First-principles data

formula  space group  system  observed  functional  remark  result
WS₂  -  Se_S in a sheet, on 1 of 24 sublattice sites  -  HSE06  doubtful  ionization energy 6.0 eV
triclinic ordered Si₀.₅Ge₁.₅N₂O  #1  -  -  MACE-MPA-0 (machine-learned potential)  -  polycrystalline transverse sound velocity 3.912 km s⁻¹; θ_D from elastic constants 539.1 K
cubic Se  #221  -  -  r2SCAN  -  density of states within about 0.4 eV of the Fermi energy 0.488 states/eV per atom
L10 NiPd  P4/mmm  -  -  PBE  -  density of states within about 0.4 eV of the Fermi energy 1.456 states/eV per atom; spin polarisation of the electronic states near the Fermi level -61.46 %; maximum local spin moment 0.831 μ_B
rhombohedral B₂CSe  #160  v_B⁰ (3-fold site), 28-atom simulation cell, with respect to the elemental phases  -  PBE  -  energy of formation 2.6 eV
rhombohedral ScSbSeTe₂  #160  free-standing 2D crystal, 1-layer slab  -  rVV10  -  hole effective mass (harmonic mean over directions) 0.204 m0
tetragonal ordered Sn₀.₅Ge₀.₅O₂  #119  -  -  r2SCAN  -  unit-cell edge length a 3.863 Å; cell length c 9.688 Å
orthorhombic Ti₂Nb₂CN₃  #65  v_N⁰ (next to 2 Nb and 4 Ti), cell size N_atoms = 32  -  PBEsol  -  density of states within about 0.4 eV of the Fermi energy 0.372 states/eV per atom
HfZr2N3  I4/mmm  -  -  PET-OMAD-S (machine-learned potential)  -  ΔH_f -2.0 eV per atom
orthorhombic Zr₃CN₂  #69  -  -  PBE  -  density of states within about 0.4 eV of the Fermi energy 0.259 states/eV per atom
rhombohedral NiCo₃Si₄  #146  -  -  PBEsol  -  density of states within about 0.4 eV of the Fermi energy 0.348 states/eV per atom
orthorhombic SiO₂ (100)  #33  t_film = 12.7 Å  bulk SiO2 (P42/mnm): optical gap = 8.75 eV (single crystal, 290 K, optical absorption threshold)  HSE06  -  calculated E_g (direct) 4.036 eV
NbWB2  Amm2  -  -  LDA  -  cell volume per atom 11 Å3/atom
B12P6As3BiSb2  Pm  neutral B vacancy (site 7 of 9), 24-atom cell, from the pure elements  -  rSCAN  doubtful: it includes the strain energy of another functional's geometry  energy of formation 0.9 eV
B4PN3  P-43m  -  -  PBEsol  -  theoretical density 3.317 g cm⁻³; average nearest-neighbour interatomic distance 1.660 Å; unit-cell edge length a 3.875 Å; N–neighbour distance averaged over the 4 closest atoms 1.638 Å; P–neighbour distance averaged over the 4 closest atoms 1.812 Å
Cd2Zn2SnGe3O12  R3  -  -  MACE-MPA-0 (machine-learned potential)  -  cell volume per atom 12 Å3/atom